| Compound | Symmetry | Case | Functional | Remark | Result | experimental value |
|---|---|---|---|---|---|---|
| alpha-AlCuCl₄ | - | point defect Si_Al, 1 of 4 replaced | DFT (PBEsol) | - | lattice constant c 10.07 Å; mean distance from the doped site to its 4 nearest neighbours 2.210 Å; change in volume per atom 2.911 % | - |
| SnRbCsBr₆ | F4̄3m, #216 | - | DFT (LDA) | - | formation energy -1.58 eV/atom | - |
| NiIrSi₂(110) surface | Pmm2, #25 | 4.5 Å thick | DFT (PBEsol) | - | mean distance to the nearest neighbour 2.328 Å; distance between the film's outermost nuclei 2.490 Å; shortest distance between two atoms 2.295 Å | - |
| GeSb₂Se₂Te₂ | - | ultrathin sheet | HSEsol | doubtful | electron affinity 5.46 eV | - |
| wurtzite AlP(112̄0) surface | - | 11.6 Å thick | PBE+D3 | - | computed band gap 1.87 eV | bulk AlP (F-43m): band gap = 2.45 eV (300 K, indirect absorption edge) |
| Fe2Co4Ni | - | (100) film, about 10 Å thick (on the ordered crystal's own axes), with Mn for the outermost Co | DFT (PBEsol) | - | magnetic moment 2.06 μB/atom | - |
| ordered CdS₀.₇₅Te₀.₂₅ | Pmm2, #25 | - | DFT (r2SCAN) | - | volume 27.6 Å³/atom | - |
| NbHf₃TiC₅ | Cm, #8 | point defect Ti_Hf (q = 0) (site 1 of 3), 30-atom supercell | SCAN | - | density of states within about 0.4 eV of the Fermi level 0.204 states/eV per atom | - |
| Sn2SSeTe2 | P3m1 | Bi substituting for Te (site 1 of 2), 1 in 8 | PBE+D3(BJ) | - | substitution energy 0.05 eV | - |
| NiPdGe₂(100) surface | Pmn2₁, #31 | 7.0 Å thick | DFT (r2SCAN) | - | density of states within about 0.2 eV of the Fermi level 0.452 states/eV per atom | - |
| TiMoCN | P3m1 | In substituting for Mo, 1 in 9 | PET-OMat-S (machine-learned potential) | - | substitution energy 2.71 eV | - |
| ordered Mg₀.₂₅Zn₀.₇₅O | Cm, #8 | - | HSE06@PBE | - | computed band gap 2.99 eV | Mg0.25Zn0.75O (alloy, P63mc): band gap = 3.83 eV (film, optical absorption) |
| Nb₄CN₃ | Fmm2, #42 | - | DFT (PBEsol) | - | density of states within about 0.4 eV of the Fermi level 0.347 states/eV per atom | - |
| NiPtFeMn(112̄0) surface | R3m, #160 | 5.3 Å thick | DFT (PBEsol) | not the ground state | surface energy 2.29 J/m2 | - |
| NbSi2 | P3112 | Zr substituting for Nb, 1 in 9 | DFT (PBEsol) | - | density of states within about 0.4 eV of the Fermi level 0.311 states/eV per atom | - |
| GeO2 | I41/amd | neutral O vacancy, 30-atom cell | DFT (PBE) | - | mean outward shift of the defect site's first shell of neighbours 0.044 Å; largest shift of a host atom 0.195 Å | - |
| Nb2O5 | Pmmn | (010) surface, 19.3 Å film | PBE0@PBE | - | electron affinity 3.51 eV | Nb2O5 (phase not stated): electron affinity = 4.33 eV |
| ZrLiSiP(100) surface | P4/nmm, #129 | 7.1 Å thick | PET-OMat-S (machine-learned potential) | - | surface energy 1.71 J/m2 | - |
| Ni₃FeSi₂ | Amm2, #38 | - | PET-OMat-S (machine-learned potential) | - | formation energy -0.33 eV/atom | - |
| CuMnAs | P4/nmm | (100) surface, 7.1 Å film | DFT (PBEsol) | not the ground state | work function 4.47 eV | - |
| monoclinic Li2ZrO3 | C2/c | (010) surface, 9.1 Å film | DFT (PBEsol) | doubtful: it includes the strain energy of another functional's geometry | surface energy 2.56 J/m2 | - |
| NbTi₃CN₃ | R3m, #160 | point defect Bi_Ti (site 1 of 3), 1 of 12 replaced | DFT (PBEsol) | - | lattice constant a 3.067 Å; lattice constant c 30.02 Å; mean distance from the doped site to its 6 nearest neighbours 2.297 Å; change in volume per atom 4.450 % | - |
| delta-SnAu | P6₃/mmc, #194 | point defect Pb_Sn, 1 of 16 replaced | DFT (PBE) | doubtful | density of states within about 0.4 eV of the Fermi level 0.328 states/eV per atom | - |
| ordered Si₀.₅Ge₀.₅C | P31m, #157 | - | DFT (PBEsol) | doubtful | mean electronic relative permittivity 9.549; long-wavelength refractive index (mean over directions) 3.090 | - |